DFT results

Ba6SnO8 (space group Fm-3m) was studied in DFT-HSE06, where its volume equals 20.7 Å³ per atom. Within DFT-r2SCAN, Co3In2 (space group P-3m1) is found to have a volume of 16.0 Å³ per atom. Sr3Pb5O8 (space group Cm) was studied in DFT-PBEsol, where its volume equals 17.6 Å³ per atom. Zr6RuCd2 (space group P-62m) was studied in SevenNet-l3i5 (machine-learned potential), where its volume equals 21.9 Å³ per atom. Within DFT-r2SCAN, Ti2CoAl5 (space group C2/m) is found to have a volume of 14.9 Å³ per atom. LiNi4Sb2 (space group R-3m) was studied in MACE-MPA-0 (machine-learned potential), where its volume equals 15.7 Å³ per atom. HfPd5Al4 (space group P4/mmm) was studied in r²SCAN+SOC, where its volume equals 14.9 Å³ per atom. Fe5CoRh2 (space group P4/mmm) was studied in DFT-PBEsol, where its volume equals 12.1 Å³ per atom. Within DFT-r2SCAN, Ba3W2O9 (space group R-3m) is found to have a volume of 14.2 Å³ per atom. In experiments on Ba3W2O9 (R-3c), the volume is 14.77 Å³/atom (diffraction). Within HSE06+D3, AgGaP2Se6 (space group P-31c) (+0.5% biaxial strain in the (0001) plane) is found to have a volume of 24.2 Å³ per atom. Measurements on unstrained AgGaP2Se6 (P-31c) find a volume of 23.44 Å³/atom (diffraction). Within HSE06+D3(BJ), C16H6Cl2N4 (space group P21/c) (at 3 GPa) is found to have a volume of 9.8 Å³ per atom. Measurements on C16H6Cl2N4 (P21/c) at ambient pressure find a volume of 11.69 Å³/atom (296 K, diffraction). Mg6BiSbN (space group F-43m) was studied in DFT-PBEsol, where its volume equals 19.8 Å³ per atom.